Benchmark for Sr2ZnO2Cl2 (I4/mmm)

Lattice constant a
- calculated, DFT-r2SCAN: 4.062 Å
- lab: 4.07 Å (powder, 295 K, X-ray diffraction)

Lattice constant c
- calculated, DFT-r2SCAN: 15.3 Å
- lab: 15.201 Å (powder, 295 K, X-ray diffraction)

Band gap
- calculated, PBEsol+SOC: 1.64 eV
- calculated, an optimally tuned hybrid with spin-orbit coupling: 4.20 eV
- calculated, r2SCAN-L: 2.04 eV
- calculated, DFT (LDA): 1.63 eV
- calculated, optB86b-vdW: 1.75 eV
- calculated, DFT-HSE06: 3.36 eV
- calculated, HSEsol: 3.43 eV
- calculated, HISS: 4.21 eV
- calculated, DFT-PBEsol: 1.75 eV
- calculated, BLYP: 1.70 eV
- calculated, r2SCAN+rVV10: 2.37 eV
- calculated, DFT-r2SCAN: 2.35 eV
- calculated, DD-r2SCANH with spin-orbit coupling: 4.87 eV
- lab: 3.66 eV (powder, 295 K, diffuse reflectance)